Simulation summary

FePt3Ni2 in P1, P1 order by SevenNet-l3i5 (machine-learned potential) => Hill-averaged shear modulus GH 55.23 GPa, Young's modulus E in the Hill approximation 150.6 GPa, highest Γ-point phonon frequency of the simulation cell 254.9 cm^-1, relative energy vs. C2/m ordering -33.31 meV/atom, Poisson's ratio (Voigt–Reuss–Hill average) 0.363, speed of sound (longitudinal, polycrystalline) 4.101 km s⁻¹
C49 ZrSi₂, at 10 GPa by r²SCAN => cell volume per atom 16 Å³ per atom [observed: ZrSi2 (Cmcm) at ambient pressure: volume = 16.79 Å³/atom (diffraction)]
ordered Pb₃Zn₂Se₂Te₀.₅S₂.₅ in Pm, no. 6 by HSE => computed direct band gap 1.228 eV
VIn3O6 in R3, spins ferromagnetic by GGA-PBEsol => magnetic moment 0.2 Bohr magnetons per atom